According to PET-OMat-S (machine-learned potential), hexagonal Co6TiTa (space group P-6m2) has an elastic constant C44 of 78.17 GPa, a Poisson's ratio νH in the Hill approximation of 0.311, a polycrystalline longitudinal elastic wave velocity vl of 5.638 km/s, a transverse elastic wave velocity in the polycrystal of 2.954 km/s and a ΘD (elastic) of 432.6 K.
According to r2SCAN, tetragonal Pd2CaSi2 (space group I4/mmm) (at the lattice parameters of CaPd2As2) has an average nearest-neighbor distance ⟨dNN⟩ of 2.665 angstrom and a mean distance d_avg of the 5 nearest atoms from the Si site of 2.515 angstrom.
According to MEAM (force field), hcp Mg (space group P63/mmc) has a minimum optical phonon frequency ω_min at the Γ point (imaginary modes negative) of 139.1 cm⁻¹.
According to CHGNet 0.3.0 (machine-learned potential), cubic trilithium antimonide (under biaxial strain of -1.6% in the (001) plane) has a strain energy per atom of -0.837 meV/atom and an average of the two in-plane principal stresses (tension taken as positive) of 0.395 GPa.
According to PBEsol, carobbiite (potassium fluoride) (under biaxial strain of -1% in the (001) plane) has a volume of 18 Å³ per atom. Experimentally, unstrained KF (Fm-3m) has a volume of 19.11 Å³/atom (diffraction).
At the PBE level, hexagonal AlBaSi (space group P-6m2) shows an electronic density of states near the Fermi level (within about 0.2 eV) of 0.546 states/eV per atom and an avg. Fermi velocity vF of 4.411 10⁵ m/s.
At the MACE-MPA-0 (machine-learned potential) level, zinc-blende GaP (space group F-43m) (-0.75% biaxial strain in the (001) plane) shows a strain energy per atom of 0.889 meV/atom and an average of the two in-plane principal stresses (tension taken as positive) of -0.909 GPa.
At the PET-OMat-S (machine-learned potential) level, AuIn2 (space group Fm-3m) shows a volume of 24 Å³ per atom. Experimentally, it has a volume of 22.91 Å³/atom (diffraction).
According to PBEsol, CsRbBr2 (space group P4/mmm) has a transverse elastic wave velocity in the polycrystal of 1.307 km/s and a ΘD (elastic) of 123.5 K.
According to PBEsol, Zn2SSe (space group P-4m2) (-1% biaxial strain in the (001) plane) has a unit-cell parameter a of 3.844 angstrom, a lattice constant c of 5.556 angstrom, a volumetric mass density of 4.891 g/cm³, an average nearest-neighbor distance ⟨dNN⟩ of 2.350 angstrom, a distance from sulfur to the closest atom in its first coordination shell of 2.329 angstrom and a maximum first-shell bond length around sulfur of 2.329 angstrom.
According to PET-MAD-S 1.6+D3(BJ) (machine-learned potential), rock-salt strontium sulphide has a volume of 27 Å³ per atom. As measured, SrS (Fm-3m) has a volume of 27.26 Å³/atom (diffraction).
According to PBE, Sc4SN3 (space group Pm-3m) has a polycrystalline longitudinal elastic wave velocity vl of 8.988 km/s, a transverse elastic wave velocity in the polycrystal of 5.510 km/s and a ΘD (elastic) of 769.5 K.